Calculations on Mn2TiO6 [Pm] with r²SCAN+rVV10 yield a calculated band gap of 1.12 eV.
Calculations on orthorhombic Th$_{2}$ONTe$_{2}$ [Immm] with r2SCAN yield an energy of formation of -2.28 eV per atom.
Calculations on C14 Ta$_{2}$Ni$_{3}$Si with r2SCAN yield a density of 12.21 g/cm³, an energy above competing phases of 19 meV/atom, a cohesive energy of 6.26 eV/atom and a states at Fermi level of 0.58 per eV per atom.
Calculations on monoclinic CaEuH$_{4}$ [P2$_{1}$/m] with PBE yield a volume of 12.6 Å³ per atom.
With r2SCAN, we obtain for orthorhombic ScNbO$_{4}$ [Pnc2] (no spin) a density of 4.78 g/cm³ and a cohesive energy of 6.98 eV/atom.
With r2SCAN, we obtain for cubic NaLiBa$_{2}$H$_{6}$ [Fm$\bar{3}$m] an energy of formation of -0.55 eV per atom.
Calculations on cubic Cs$_{2}$ScCrF$_{6}$ [Fm$\bar{3}$m] with r²SCAN+U (remark: the magnetic order is undecided) yield a largest atomic moment of 4.11 μB, a magnetisation of 0.33 T and a lead of parallel spins over the best other order of 0.0 meV per magnetic atom.
With PBE, we obtain for DyAl3(BO3)4 [R32] a volume of 9.2 Å³ per atom. In experiments on DyAl3(BO3)4 (R32), the volume is 9.02 Å³/atom (100 K, diffraction).
With r2SCAN, we obtain for monoclinic Si$_{4}$As$_{2}$S$_{11}$ [Cm] a volume of 31.9 Å³ per atom.
Calculations on rhombohedral YAgTe$_{2}$ [R$\bar{3}$m] with r²SCAN+rVV10 yield a calculated band gap of 1.11 eV.
With r2SCAN, we obtain for GdGaUO6 [P21] a volume of 13.6 Å³ per atom.
Calculations on monoclinic Pb(AsF$_{6}$)F [C2/m] with r²SCAN+rVV10 yield a calculated least direct gap of 3.84 eV.